Computed values

Formula & Symmetry & System & experimental value & Theory & Result \\
\hline
Ga$_{2}$GeSe & R3m, #160 & - & - & hybrid DFT (HSE06) & computed band-gap energy 0.00 eV \\
Ta6Zn7 & R-3m & (11-26) surface & - & DFT (r2SCAN) & work function 4.38 eV \\
Bi$_{2}$TeS$_{2}$ & R3m, #160 & - & - & hybrid DFT (HSE06) & computed lowest direct bandgap 1.15 eV \\
Mg$_{19}$Zn$_{8}$N$_{18}$ & I4/mmm, #139 & - & - & DFT (r2SCAN) & B$_{0}$ 91 GPa \\
spinel AgIn$_{5}$S$_{8}$ & - & - & - & r2SCAN+rVV10 & atomic volume 22.7 Å^3/atom \\
GaO (gallium monoxide) & P6$_{3}$/mmc, #194 & - & - & DFT (r2SCAN) & magnetization M 0.00 μ_B/atom \\
HoRuGe & Pnma & - & - & DFT (r2SCAN) & atomic volume 18.3 Å^3/atom \\
La$_{5}$Sn$_{3}$O & P6$_{3}$/mcm, #193 & - & - & r2SCAN+rVV10 & magnetization M 0.00 μ_B/atom \\
ZnBe2O3 & Cmc21 & - & - & hybrid DFT (HSE06) & magnetization M 0.00 μ_B/atom \\
Mg$_{2}$InSbTe$_{2}$ & Pmn2$_{1}$, #31 & - & - & G0W0@r2SCAN & hole complexity factor (G0W0) 3.2; G0W0 hole effective mass along the lightest direction 0.12 m_e; maximum directional hole effective mass (G₀W₀) 23.67 m_e; assured p-type complexity factor calculated with G0W0 3.2; assured valence-band density of states effective mass in the G0W0 approximation 0.66 m_e \\
Sr2PtInGaAs3 & P3m1 & - & - & DFT (r2SCAN) & shear elastic modulus 33 GPa; Young's modulus 84 GPa \\
BaSrMg$_{2}$Zn$_{2}$P$_{4}$ & P2$_{1}$/m, #11 & - & - & hybrid DFT (HSE06) & computed lowest direct bandgap 1.55 eV \\
Zr$_{6}$PbTe & Pm$\bar{3}$, #200 & (100) facet & - & r2SCAN+rVV10 & surface energy per unit area 1.61 J m-2 \\
GeN$_{2}$S$_{2}$O$_{8}$F$_{6}$ & P2$_{1}$/c, #14 & - & - & rev-vdW-DF2 & density 2.70 g/cc; E$_{compound}$ − E$_{competing}$ phases -11 meV atom⁻¹ \\
YTaN$_{2}$ & P6$_{3}$/mmc, #194 & - & - & DFT (r2SCAN) & atomic volume 12.1 Å^3/atom \\
BaCaCdSb2 & Cmc21 & temperature: 300 & - & Boltzmann equation in PET-MAD, on a structure that the potential relaxed and DFT didn't & mean LTC at 300 K (phonon Boltzmann equation, machine-learned force field) 0.52 W m⁻¹ K⁻¹; lattice thermal conductivity along the most conductive direction at 300 K from the Boltzmann transport equation with a machine-learned potential 0.73 W m⁻¹ K⁻¹; smallest eigenvalue of κ$_{lat}$ (ML potential, phonon BTE, T = 300 K) 0.34 W m⁻¹ K⁻¹; κ$_{L}$ anisotropy (max/min) at 300 K from the phonon BTE with an ML potential 2.16; κ$_{L}$,avg (300 K, isotopically pure, BTE, MLIP) 0.52 W m⁻¹ K⁻¹; avg. phonon linewidth/frequency (300 K, BTE, ML potential) 5.05 % \\
BaSe$_{2}$ (barium diselenide) & I4/mcm, #140 & temperature: 600, bands: hse06, carriers: electrons, doping: 19 & - & r2SCAN's bands fitted to HSE06's (with spin-orbit coupling) & HSE06 band gap of the underlying bands, including spin–orbit coupling 1.67 eV \\
ScTaO4 & Cmmm & - & - & r2SCAN+U & density 6.76 g/cc \\
delafossite copper tantalum nitride & R$\bar{3}$m, #166 & - & volume 12.38 Å³/atom (293 K, diffraction) & r2SCAN+rVV10 & atomic volume 12.3 Å^3/atom \\
Fe$_{4}$RuSi$_{5}$ & R$\bar{3}$m, #166 & - & - & DFT (r2SCAN) & atomic volume 10.7 Å^3/atom \\
MnCoP$_{4}$ & P2$_{1}$2$_{1}$2, #18 & - & - & DFT (r2SCAN) & magnetization M 0.00 μ_B/atom \\
Mg$_{2}$Be$_{2}$Al$_{2}$Te$_{7}$ & C2, #5 & - & - & hybrid DFT (HSE06) & computed band-gap energy 2.76 eV \\
HfMo2O8 & P-3m1 & - & - & DFT (r2SCAN) & shear elastic modulus 14 GPa; Young's modulus 37 GPa \\
Nb$_{2}$O$_{3}$F$_{3}$ & I2$_{1}$3, #199 & - & - & DFT (r2SCAN) & r.m.s. velocity on the Fermi surface 3.97 10⁵ m/s; plasma energy along the a direction 2.24 eV; unscreened plasma frequency along b 2.24 eV; plasma frequency along the c axis 2.24 eV \\